Calculated properties

Task: estimate the PET-MAD-S 1.6+D3(BJ) (machine-learned potential) result for trigonal InGaPAs (space group P3m1, no. 156).
Answer: mean atomic volume 24 A^3/atom

Task: estimate the PET-OMat-S (machine-learned potential) result for spinel LiTi2S4.
Answer: mean atomic volume 19 A^3/atom

Task: estimate the PET-OMAD-S (machine-learned potential) result for monoclinic TaNbW2 (space group C2/c, no. 15).
Answer: mean atomic volume 17 A^3/atom

Q: What does PET-MAD-S 1.6 (machine-learned potential) give for tetragonal GaAlN2 (space group P4/mmm, no. 123)?
A: The mean atomic volume is 9 A^3/atom.

Q: What does GGA-PBE give for InGaPSb (space group R3m)?
A: The mean atomic volume is 28 A^3/atom.

Q: What does SevenNet-l3i5 (machine-learned potential) give for Li4Ge4Ta3NbO20 (space group Pm)?
A: The mean atomic volume is 13 A^3/atom.

Q: What does PBE+D3(BJ) give for zinc-blende aluminum phosphide?
A: The mean atomic volume is 20 A^3/atom.

Task: estimate the GGA-PBEsol result for tetragonal Mn2FeCo5 (space group I4/mmm, no. 139).
Answer: mean atomic volume 11 A^3/atom

Q: What does PET-OMat-S (machine-learned potential) give for AuIn4 (space group Ccce)?
A: The mean atomic volume is 26 A^3/atom.

Q: What does GGA-PBEsol give for orthorhombic SrCa5SnGeO2 (space group Amm2, no. 38)?
A: The mean atomic volume is 22 A^3/atom.

Task: estimate the rev-vdW-DF2 result for orthorhombic SnGeSe2 (space group Pmc2_1, no. 26).
Answer: mean atomic volume 25 A^3/atom

Q: What does GGA-PBEsol give for rhombohedral Ge4TeS3 (space group R3m, no. 160)?
A: The mean atomic volume is 23 A^3/atom.

Task: estimate the LDA+U result for monoclinic MnCo2ZnF8 (space group Pm, no. 6) (remark: doubtful: the cell isn't fully relaxed).
Answer: mean atomic volume 11 A^3/atom

Q: What does GGA-PBEsol give for chalcopyrite magnesium silicon arsenide (space group I-42d, no. 122)?
A: The mean atomic volume is 23 A^3/atom.

Task: estimate the PET-OMat-S (machine-learned potential) result for tetragonal AlSc4N5 (space group I4/mmm, no. 139).
Answer: mean atomic volume 11 A^3/atom

Q: What does DFT-LDA give for rhombohedral Ga2GeTe (space group R3m, no. 160)?
A: The mean atomic volume is 25 A^3/atom.

Q: What does MEAM (force field) give for cubic Mg (magnesium) (space group Im-3m, no. 229)?
A: The mean atomic volume is 23 A^3/atom.
When Mg (P63/mmc) is measured, the volume is 23.79 Å³/atom (diffraction).

Task: estimate the GGA-PBEsol result for monoclinic NaOH (space group P21/m).
Answer: mean atomic volume 10 A^3/atom
As measured, it has a volume of 10.98 Å³/atom (diffraction).

Task: estimate the r²SCAN+D3(BJ) result for orthorhombic Sn3ZnO4 (space group Pmm2, no. 25).
Answer: mean atomic volume 17 A^3/atom

Q: What does PET-OMat-S (machine-learned potential) give for monoclinic Hf2ZrC2N (space group C2/m, no. 12)?
A: The mean atomic volume is 12 A^3/atom.

Q: What does r²SCAN give for alpha-cristobalite silica?
A: The mean atomic volume is 14 A^3/atom.
Experimentally, SiO2 (P41212) has a volume of 14.35 Å³/atom (diffraction).

Task: estimate the PET-OMat-S (machine-learned potential) result for tetragonal HfZrPt2Ge2 (space group P-4m2, no. 115).
Answer: mean atomic volume 20 A^3/atom

Q: What does PET-OMAD-S+D3(BJ) (machine-learned potential) give for orthorhombic In2GaAsSb2 (space group Imm2, no. 44)?
A: The mean atomic volume is 29 A^3/atom.

Task: estimate the vdW-DF result for Ti4Ta2HfVSi8 (space group Cmmm).
Answer: mean atomic volume 16 A^3/atom